Calculated properties

- SnSr₂S₃F₂ in Pnma, no. 62: BEEF-vdW V/N 22.1 Å³ per atom; vs experimental value: volume = 20.79 Å³/atom (diffraction)
- CaFe2O4-type strontium indate: RPBE lattice parameter a 10.081 Å, cell parameter along the b axis 3.348 Å, c 11.766 Å; vs experimental value: a = 9.809, b = 3.265, c = 11.449 Å (diffraction, on the paper's own axes)
- Ti₃GeC₂ MAX phase: DFT (PBE) (remark: the same as without the splitting, since it is a metal in PBE) highest Γ-point phonon frequency including LO-TO splitting 658 1/cm
- orthorhombic calcium chloride in Pnnm, no. 58: HSE06+D3 V/N 26.9 Å³ per atom; vs experimental value: volume = 28.09 Å³/atom (diffraction)
- tolbachite (copper(II) chloride): r2SCANh calculated bandgap 2.39 eV
- α-MoO3 in Pnma: HSEsol ΔEf -1.89 eV/atom; vs experimental value: formation enthalpy = -745.2 kJ/mol (molybdite, 298.15 K)
- MnCu₆La₄S₁₀ in P1̄, no. 2: DFT-LDA V/N 18.0 Å³ per atom; vs experimental value: volume = 19.36 Å³/atom (diffraction)
- CaF2 in Fm-3m, on the r2SCAN structure: HSE06 hybrid DFT (remark: on the structure from r²SCAN, of the electrons alone, at long wavelengths) refractive index 1.45, linear birefringence 0.000; vs experimental value: refractive index = 1.43 (fluorite, at 1000 nm); CaF2 (Fm-3m): size of the birefringence = 0.0025 (evaporated film, from columnar microstructure, optic axis normal to film)